Simulation summary

Crystal & Space group & System & Functional & Remark & Result & measured \\
\hline
FeSi-type ruthenium monosilicide & P2₁3 & - & GW (G0W0@PBE) & doubtful: the step to a band edge, which was taken from another method's bands, may not hold here & calculated E_g 0.32 eV & band gap 0.31 eV (activated resistivity) \\
B1 calcium sulphide & - & - & LDA & - & one-third of the trace of the high-frequency dielectric tensor 5.394; n_∞ (orientational average) 2.322; birefringence Δn (n_e − n_o) 0.000 & - \\
B₂SbP & P4̄m2 & - & HSE06@PBE & - & calculated minimum direct band gap 1.220 eV & - \\
Mo₆IrPt & Pm3̄ & - & PET-OMat-S (machine-learned potential) & - & isotropic shear modulus μ (Hill approximation) 77.78 GPa; Young's modulus (Voigt–Reuss–Hill average) 212.0 GPa; second-order elastic constant C11 390.2 GPa; second-order elastic constant C12 191.1 GPa; second-order elastic constant C44 65.90 GPa & - \\
Y₂PF₃ & Cmmm & under 4 GPa pressure & r²SCAN & - & electron effective mass m* 0.87 m_e & - \\
CuV₂O₆ (copper(II) metavanadate) & P1̄ & biaxial ε_∥ = +0.75%, (010) plane & PBEsol & - & total magnetic moment per atom 0.11 μ_B/atom & - \\
Sn6S3Se2Te & P2/m & - & PET-OMat-S (machine-learned potential) & - & lowest q = 0 optical phonon frequency ν_opt (minus sign if imaginary) -93.10 cm⁻¹ & - \\
hexagonal-diamond Ge & P63/mmc & -1% biaxial strain in the (0001) plane & PET-OMat-S (machine-learned potential) & without LO-TO splitting & highest phonon wavenumber at q = 0 (without LO–TO splitting) 284 cm⁻¹ & unstrained Ge (4-layer polytype, P63/mmc): highest zone-centre phonon 299 cm⁻¹ (powder, Raman) \\
PtPbSTe & R3m & - & MACE-MPA-0 (machine-learned potential) & without LO-TO splitting & highest phonon wavenumber at q = 0 (without LO–TO splitting) 193 cm⁻¹ & - \\
Ba2BiTaO6 & R-3 & +1.6% biaxial strain in the (10-10) plane & PET-OMAD-S+D3(BJ) (machine-learned potential) & doubtful: the cells may differ in a second way, such as a distortion that only some of them made, so their differences needn't come from the stated change & mean atomic volume 15.4 Å3/atom & - \\
AlBN₂ & P3m1 & biaxial ε_∥ = -1.2%, (0001) plane & WC & - & mean atomic volume 8.1 Å3/atom & - \\
InBSbAs & Pmm2 & - & PBE & without LO-TO splitting & highest phonon wavenumber at q = 0 (without LO–TO splitting) 602 cm⁻¹ & - \\